DFT-PBEsol run on AgTlSe2 in P3m1, No. 156 finished: energy of formation = -0.10 eV/atom
revPBE+D3(BJ) run on zinc-blende mercury telluride, +2.4% axial strain in the [001] direction finished: volume = 35.1 Å³/atom; vs experiment: unstrained HgTe (F-43m): volume = 33.85 Å³/atom (diffraction)
DFT-r2SCAN run on alpha-CTa2 finished: volume = 13.8 Å³/atom; vs experiment: volume = 13.77 Å³/atom (293 K, diffraction)
DFT-PBEsol run on Cs4HfSnCl12 in R-3m, No. 166 (remark: doubtful) finished: hole mass (harmonic mean over directions) = 1.750 m_e
PBE0 run on LiSbTi2S6 in R3, +1.5% uniaxial strain along [0001] finished: calculated band gap = 1.81 eV
DFT-PBEsol run on HfZrO4 in P21/c, +1.5% biaxial strain in the (001) plane finished: lattice constant a = 5.903 Å, lattice constant b = 4.911 Å, lattice constant c = 5.764 Å, density = 7.209 g/cm³, mean distance to the nearest neighbour = 2.089 Å, shortest distance from Zr to its first shell of neighbours = 2.094 Å
DFT-PBE run on Hg2ZnS2Se in P3m1, No. 156 (remark: without LO-TO splitting) finished: top optical phonon = 272 cm-1
DFT-PBEsol run on PdPtGeSi in Pm, No. 6, +1% (001) biaxial strain finished: volume = 15.5 Å³/atom
PBE+D3(BJ) run on ZnSn3O4 in P4mm, No. 99, constrained to the CdSn3O4 lattice finished: mean distance to the nearest neighbour = 2.170 Å, mean distance from the Zn site to its 4 nearest neighbours = 2.019 Å
DFT (LDA) run on InGaSeTe in R3m, +1.5% biaxial strain in the (0001) plane finished: energy relative to the unstrained cell = 3.339 meV/atom, mean in-plane stress, positive in tension = 1.236 GPa
DFT (LDA) run on Sn3Ge3N8 in Pm, No. 6 (remark: doubtful) finished: hole mass (harmonic mean over directions) = 2.371 m_e
SCAN run on HfNbN2 in P-6m2 finished: energy of formation = -1.54 eV/atom
DFT-PBE run on Sn2CGe in P3m1, No. 156 finished: density of states within about 0.2 eV of the Fermi level = 0.379 states/eV per atom
DFT (LDA) run on Li2Pt in P63/mmc finished: density of states within about 0.2 eV of the Fermi level = 0.146 states/eV per atom
DFT-PBE run on Cu4InGe in P-6m2, No. 187 finished: energy of formation = 0.12 eV/atom
DFT-PBE run on Sc5InN6 in Cmmm, No. 65, (100) plane strained biaxially by +1.5%, remaining dimensions unchanged finished: hole mass (harmonic mean over directions) = 0.347 m_e, energy relative to the unstrained cell = 6.915 meV/atom, mean in-plane stress, positive in tension = 6.255 GPa
LAK run on WMoO6, sheet, ε_biax = -1.5% in plane finished: calculated smallest direct gap = 1.373 eV
rev-vdW-DF2 run on TiTaS4 in P-6m2, No. 187 finished: density of states within about 0.2 eV of the Fermi level = 0.473 states/eV per atom
HSE06@PBE run on gamma-silicon nitride in Fd-3m, No. 227, -0.5% (001) biaxial strain finished: calculated smallest direct gap = 4.658 eV; vs experiment: unstrained Si3N4 (c (cubic), Fd-3m): band gap = 4.8 eV
HSE03 run on Sc4InN5 in C2/m, No. 12 finished: calculated band gap = 1.59 eV
DFT-r2SCAN run on Fe2Pt2PdNi3 in Pmm2, No. 25 finished: calculated band gap = 0.00 eV
DFT-PBE run on SnSe (tin selenide), sheet, ε_biax = +4.5% in plane finished: electron affinity = 3.70 eV
PBE+U run on Li2MnN2O8 in P4bm, No. 100 finished: lattice constant a = 7.944 Å, lattice constant c = 4.640 Å
PBE+D3(BJ) run on InGa3Se2S2 in P3m1, No. 156 finished: volume = 24.2 Å³/atom